DFT results

compound	space group	system	theory	remark	result	experiment
cubic palladium disulfide	Pa-3, no. 205	at the lattice parameters of PdSe₂	rVV10	-	electronic density of states near the Fermi level (within about 0.4 eV) 0.650 states/eV per atom; second-order elastic constant C11 -2.32 GPa; second-order elastic constant C12 53.76 GPa; second-order elastic constant C44 24.69 GPa	-
tetragonal lead hafnium titanium oxide Pb₂HfTiO₆	P4/mmm, no. 123	-	DFT-PBE	-	calculated band gap 1.66 eV	-
trigonal niobium hafnium sulfide NbHfS₄	P-3m1, no. 164	-	PBE+D3(BJ)	-	electronic density of states near the Fermi level (within about 0.2 eV) 0.390 states/eV per atom	-
hexagonal lanthanum scandium aluminum oxide La₂ScAlO₆	P-6m2, no. 187	-	PBEsol0	-	calculated band gap 5.61 eV	-
rhombohedral Sn₂Ge₃Si₃	R3m, no. 160	-	DFT-PBE	-	length of lattice vector a 4.152 Å; cell parameter along the c axis 40.79 Å; density ρ 4.414 g/cm3; average nearest-neighbor distance 2.485 Å	-
tetragonal potassium hexafluorobismuthate(V)	P4₂/mcm, no. 132	under 2 GPa pressure	DFT-PBEsol	-	volume strain ε_V -7.895 %	-
monoclinic MgH₄O₂Cl₂	C2/m, no. 12	applied [001]–[010] shear of +3.38%	GW (G0W0@PBE)	-	calculated band gap 8.34 eV	-
trigonal sodium tantalum niobium oxide Na₃Ta₂NbO₉	P-3m1, no. 164	-	DFT-PBE	doubtful	electron effective mass m* 0.41 m0	-
tetragonal zirconium tantalum carbide Zr₄TaC₅	I4/mmm, no. 139	-	DFT-PBE	-	calculated band gap 0.00 eV	-
rock-salt MgS	Fm-3m	-1.5% uniaxial strain along [001], other dimensions held	DFT-PBEsol	-	average nearest-neighbor distance 2.550 Å; minimum distance from S to its nearest neighbors 2.550 Å; longest S bond length in the first coordination shell 2.589 Å	-
tetragonal cesium indium titanium oxide CsInTi₂O₆	I-42m, no. 121	under 4 GPa pressure	WC	-	calculated band gap 1.55 eV	-
orthorhombic SnGeSe₂	Pmc2₁, no. 26	biaxial ε_∥ = -0.5%, (001) plane	rev-vdW-DF2	-	atomic volume 25.2 A^3/atom	-
PbGeMo2Te6	R3	-	LDA (VWN)	-	electronic density of states near the Fermi level (within about 0.2 eV) 0.587 states/eV per atom; spin polarization near the Fermi level 55.88 %; largest on-site spin moment 1.587 μ_B	-
alpha-aluminum trihydride	-	-	DFT-PBEsol	-	length of lattice vector a 4.334 Å; cell parameter along the c axis 11.77 Å; density ρ 1.562 g/cm3; average nearest-neighbor distance 1.724 Å; minimum distance from Al to its nearest neighbors 1.724 Å; longest Al bond length in the first coordination shell 1.724 Å	a = 4.449, c = 11.804 Å (powder), density = 1.48 g/cm³
trigonal cadmium zinc selenide Cd₃ZnSe₄	P3m1, no. 156	biaxial ε_∥ = -2.25%, (0001) plane	DFT-PBE	-	harmonic mean of the directional hole effective masses 0.211 m0; E(ε) − E(0) 7.200 meV per atom; average in-plane stress (tensile positive) -1.866 GPa	-
Ti3VO8	Cm	-1% biaxial strain in the (001) plane	DFT-PBEsol	-	atomic volume 11.5 A^3/atom	-